Formula	Symmetry	Method	Remark	Bulk modulus [GPa]	experiment
monoclinic Pb2SnS2I2	#12	PET-MAD-S 1.6 (machine-learned potential)	-	20	-
orthorhombic VCu3S2Te2	#35	GGA-PBEsol	-	44	-
gamma-copper iodide	-	LDA	-	56	bulk modulus 36.6 GPa (powder, high-pressure neutron diffraction)
monoclinic Ge6S2Se3Te	#10	MACE-MPA-0 (machine-learned potential)	-	61	-
ZrTe	P4/nmm	PET-OMAD-S (machine-learned potential)	doubtful: it relaxed to a cell whose proportions differ from the given one's by over 8%	36	-
hexagonal NbCaB4	#191	HSE06	-	196	-
monoclinic ZnAg3La2	#8	PET-OMat-S (machine-learned potential)	-	53	-
orthorhombic GaIn2Fe6Ti3	#71	PET-OMat-S (machine-learned potential)	-	131	-